Computed values

Q: What does DFT-PBEsol give for nickeline (NiAs)?
A: The mass density is 7.989 g/cm³, the average nearest-neighbour interatomic distance is 2.419 Å, the unit-cell parameter a is 3.601 Å, the c lattice constant is 4.946 Å and the average nearest-neighbor distance at the 6-coordinate As site is 2.419 Å.
In experiments on it, the density is 7.784 g/cm³ (niccolite, specific gravity) and a = 3.6, c = 5.01 Å (NiAs type).

Task: estimate the DFT-PBEsol result for villiaumite (NaF) (uniaxial strain ∥ [110]: -3%).
Answer: mass density 2.847 g/cm³, average nearest-neighbour interatomic distance 2.296 Å, shortest F–neighbor distance in the first coordination shell 2.296 Å, d_max from F to its first coordination shell 2.324 Å and mean transverse normal strain 0.784 %
Experimentally, unstrained NaF (Fm-3m) has a density of 2.79 g/cm³ (293 K).

Q: What does DFT-PBEsol give for GaAlN2 (P3m1)?
A: The mass density is 4.739 g/cm³, the average nearest-neighbour interatomic distance is 1.909 Å, the unit-cell parameter a is 3.146 Å, the c lattice constant is 5.098 Å and the average nearest-neighbor distance at the 4-coordinate Ga site is 1.940 Å.

Task: estimate the DFT-PBEsol result for CdS (P63mc).
Answer: mass density 4.835 g/cm³, average nearest-neighbour interatomic distance 2.525 Å, unit-cell parameter a 4.127 Å, c lattice constant 13.46 Å and average nearest-neighbor distance at the 4-coordinate Cd site 2.526 Å
Measurements on CdS (greenockite, hexagonal, P63mc) find a density of 4.82 g/cm³.

Task: estimate the DFT-PBEsol result for δ-TiH2 (Fm-3m) (-3% biaxial strain in the (001) plane).
Answer: mass density 3.986 g/cm³, average nearest-neighbour interatomic distance 1.893 Å, shortest Ti–neighbor distance in the first coordination shell 1.893 Å, d_max from Ti to its first coordination shell 1.893 Å and (001) out-of-plane strain 5.429 %
Experimentally, unstrained TiH2 (fcc, Fm-3m) has a density of 3.752 g/cm³.

Task: estimate the DFT-PBEsol result for NbMo (P2₁/m, monoclinic).
Answer: mass density 9.624 g/cm³, average nearest-neighbour interatomic distance 2.727 Å, unit-cell parameter a 2.795 Å, unit-cell parameter b 4.502 Å, c lattice constant 5.266 Å and cell angle beta (conventional cell) 100.4 deg

Task: estimate the DFT-PBEsol result for Sc₃GaN₄ (Cm, monoclinic).
Answer: mass density 4.250 g/cm³, average nearest-neighbour interatomic distance 2.041 Å, unit-cell parameter a 11.07 Å, unit-cell parameter b 3.546 Å, c lattice constant 6.315 Å and cell angle beta (conventional cell) 124.7 deg

Task: estimate the DFT-PBEsol result for zinc blende ZnTe (+0.5% (001) biaxial strain).
Answer: mass density 5.723 g/cm³, average nearest-neighbour interatomic distance 2.630 Å, shortest Te–neighbor distance in the first coordination shell 2.630 Å and d_max from Te to its first coordination shell 2.630 Å
Experiment gives unstrained ZnTe (F-43m) a density of 5.636 g/cm³ (300 K).

Task: estimate the DFT-PBEsol result for ZrTaCN (P4/mmm, tetragonal).
Answer: mass density 10.83 g/cm³, average nearest-neighbour interatomic distance 2.233 Å, unit-cell parameter a 3.199 Å, c lattice constant 4.467 Å and average nearest-neighbor distance at the 6-coordinate Zr site 2.252 Å

Q: What does DFT-PBEsol give for YTe (P-6m2)?
A: The mass density is 6.345 g/cm³, the average nearest-neighbour interatomic distance is 3.075 Å, the unit-cell parameter a is 4.043 Å, the c lattice constant is 4.003 Å and the average nearest-neighbor distance at the 6-coordinate Y site is 3.075 Å.

Q: What does DFT-PBEsol give for α-cristobalite GeO₂?
A: The mass density is 3.899 g/cm³, the average nearest-neighbour interatomic distance is 1.753 Å, the unit-cell parameter a is 4.981 Å and the average nearest-neighbor distance at the 4-coordinate Ge site is 1.754 Å.
Experiment gives it a = 4.99, c = 7.06 Å (α-cristobalite type). Experiment gives GeO2 (phase not stated) a density of 4.25 g/cm³.

Q: What does DFT-PBEsol give for zircon-type LuVO₄ (I4₁/amd, tetragonal)?
A: The mass density is 6.320 g/cm³, the average nearest-neighbour interatomic distance is 1.798 Å, the unit-cell parameter a is 7.017 Å, the c lattice constant is 6.187 Å and the mean nearest-neighbour (NN) distance of vanadium for a coordination number of 4 is 1.709 Å.
As measured, LuVO4 (I41/amd) has a density of 6.23 g/cm³ (zircon type) and a = 7, c = 6.21 Å (ZrSiO4 type).

Task: estimate the DFT-PBEsol result for Pt (Fm-3m).
Answer: mass density 21.64 g/cm³, average nearest-neighbour interatomic distance 2.767 Å, unit-cell parameter a 3.913 Å and average nearest-neighbor distance at the 12-coordinate Pt site 2.767 Å
Measurements on it find a density of 21450 kg/m³ (cubic, 293 K) and a = 3.924 Å (fcc).

Task: estimate the DFT-PBEsol result for CaCd2 (P6/mmm).
Answer: mass density 5.937 g/cm³, average nearest-neighbour interatomic distance 3.005 Å, unit-cell parameter a 4.912 Å, c lattice constant 3.546 Å and average nearest-neighbor distance at the 10-coordinate Cd site 3.212 Å

Task: estimate the DFT-PBEsol result for AgCuAl2 (Fm-3m).
Answer: mass density 6.406 g/cm³, average nearest-neighbour interatomic distance 2.667 Å, unit-cell parameter a 6.159 Å and average nearest-neighbor distance at the 8-coordinate Ag site 2.667 Å

Task: estimate the DFT-PBEsol result for rock-salt SrS (Fm-3m) (+0.5% uniaxial strain along [001]).
Answer: mass density 3.726 g/cm³, average nearest-neighbour interatomic distance 2.982 Å, shortest Sr–neighbor distance in the first coordination shell 2.982 Å, d_max from Sr to its first coordination shell 2.999 Å and mean transverse normal strain -0.066 %
In experiments on unstrained SrS (NaCl type, Fm-3m), the density is 3.7 g/cm³.